DFT results

CdCoO2 (R-3m) (+2.4% isotropic strain within the (0001) plane) was studied in PET-OMat-S (machine-learned potential), where its volume per atom equals 12.0 Å³/atom. HfGeSiN4 (Pm) was studied in GGA-PBEsol, where its density equals 6.271 g/cm^3, its average nearest-neighbor distance equals 1.821 Å, its lattice parameter a equals 7.765 Å, its lattice parameter b equals 3.135 Å, its lattice constant c equals 7.975 Å and its β (conventional cell) equals 113.9 °. When CdS (F-43m) is measured, the highest zone-centre phonon is 246 cm⁻¹ (film, 4.1 nm, 100 K, in situ resonant Raman). CdS (cadmium sulphide) (F-43m) (lattice parameters set to CdSe values) was studied in PET-OMAD-S (machine-learned potential) (remark: without LO-TO splitting), where its highest phonon wavenumber at q = 0 (without LO–TO splitting) equals 180 cm^-1. ordered Hf0.25Zr0.75Se2 (I-42m) was studied in GGA-PBEsol, where its formation energy from the elements equals -1.09 eV per atom.